Simulation summary

We ran SOGGA on Fr2CdH4 (space group No. 139) and found that its ΔEf is -0.08 eV atom⁻¹.

When BaHfAu2Ga2 (space group No. 187) is calculated with LDA+SOC (remark: doubtful: it includes the strain energy of another functional's geometry), the ΔEf is -0.64 eV atom⁻¹.

When Mg3AlB8 (space group No. 191) is calculated with DFT (LDA), the ΔEf is -0.16 eV atom⁻¹.

When Mg2AlSn (space group No. 139) is calculated with optB86b-vdW, the ΔEf is -0.07 eV atom⁻¹.

We ran PET-MAD-S 1.6 (machine-learned potential) on Nb6IrSn (space group Pm-3) and found that its ΔEf is -0.31 eV atom⁻¹.

When Hf2Zr2C (space group P-3m1) is calculated with mBEEF, the ΔEf is -0.44 eV atom⁻¹.

When Mg6PtGa2 (space group No. 189) is calculated with hybrid DFT (HSE06) (remark: doubtful: it includes the strain energy of another functional's geometry), the ΔEf is -0.37 eV atom⁻¹.

We ran hybrid DFT (HSE06) on Al3BP4 (space group No. 38) and found that its ΔEf is -0.47 eV atom⁻¹.

We ran DFT (PBEsol) on cubic cesium tribromogermanate and found that its ΔEf is -1.26 eV atom⁻¹.

When K2NaIrH6 (space group Fm-3m) is calculated with RPA@r2SCAN, the ΔEf is -0.40 eV atom⁻¹.

When ZrZnGa2 (space group No. 123) is calculated with DFT (LDA) (remark: doubtful: it includes the strain energy of another functional's geometry), the ΔEf is -0.54 eV atom⁻¹.

When Be2STe (space group I-42d) is calculated with PET-OMat-S (machine-learned potential), the ΔEf is -0.67 eV atom⁻¹.

When MgBeZn2S4 (space group R3m) is calculated with DFT (LDA), the ΔEf is -1.07 eV atom⁻¹.

When CsNaSe (space group No. 187) is calculated with MS-B86bl, the ΔEf is -1.04 eV atom⁻¹.

When ordered CsAuZnTe1.5Se0.5 (space group No. 8) is calculated with BEEF-vdW, the ΔEf is -0.67 eV atom⁻¹.

When orthorhombic calcium zirconium trioxide (space group No. 62) is calculated with optB88-vdW (remark: doubtful: it includes the strain energy of another functional's geometry), the ΔEf is -3.80 eV atom⁻¹. In the lab, CaZrO3 (Pnma) shows a formation enthalpy of -1776 kJ/mol (powder, 298.15 K, hydrofluoric acid solution calorimetry).

We ran DFT (r2SCAN) on ordered ScTlS0.5Se1.5 (space group No. 156) and found that its ΔEf is -1.50 eV atom⁻¹.

We ran hybrid DFT (HSE06) on ScBiS2 (space group No. 15) and found that its ΔEf is -1.39 eV atom⁻¹.

When YCoF6 (space group No. 148) is calculated with DFT (PBEsol), the ΔEf is -2.88 eV atom⁻¹.

We ran DFT (PBEsol) on MgIrZn (space group No. 107) and found that its ΔEf is -0.25 eV atom⁻¹.

We ran LAK on HgWN2 (space group P63/mmc) (remark: doubtful: it includes the strain energy of another functional's geometry) and found that its ΔEf is 0.23 eV atom⁻¹.

When Ca3LaFe4C4 (space group I4mm) is calculated with DFT (LDA), the ΔEf is -0.16 eV atom⁻¹.

We ran MACE-MPA-0+D3(BJ) (machine-learned potential) on TiSnPtSe6 (space group No. 8) and found that its ΔEf is -0.61 eV atom⁻¹.

We ran SevenNet-l3i5 (machine-learned potential) on ZrTiPbN2 (space group No. 63) (remark: doubtful: it relaxed to a cell whose proportions differ from the given one's by over 8%) and found that its ΔEf is -0.94 eV atom⁻¹.

We ran r2SCAN+SOC on ordered Fr3TeSe0.5S0.5 (space group No. 143) and found that its ΔEf is -1.15 eV atom⁻¹.

When CsSnS3 (space group No. 2) is calculated with DFT (r2SCAN), the ΔEf is -0.88 eV atom⁻¹.

When WCo2Ni (space group No. 123) is calculated with DFT (r2SCAN), the ΔEf is 0.12 eV atom⁻¹.

When La3P2O (space group No. 71) is calculated with DFT (PBEsol), the ΔEf is -1.94 eV atom⁻¹.

When magnesium tellurite molybdate (space group No. 149) is calculated with hybrid DFT (HSE06), the ΔEf is -1.62 eV atom⁻¹.

We ran PET-MAD-S 1.6 (machine-learned potential) on ordered Ba0.5Ca0.5AgZn (space group No. 164) and found that its ΔEf is -0.29 eV atom⁻¹.

When Cr2Ru (space group No. 227) is calculated with DFT (PBEsol), the ΔEf is 0.03 eV atom⁻¹.

We ran DFT (PBEsol) on Ru2Co (space group No. 189) and found that its ΔEf is 0.09 eV atom⁻¹.